{"compound": "aluminum antimonide", "system": "(110) surface, thickness t = 11.0 Å", "method": "DFT-PBEsol", "EA [eV]": 4.3, "measured": "electron affinity = 3.6 eV ((110) face, photoelectric threshold minus the band gap)"}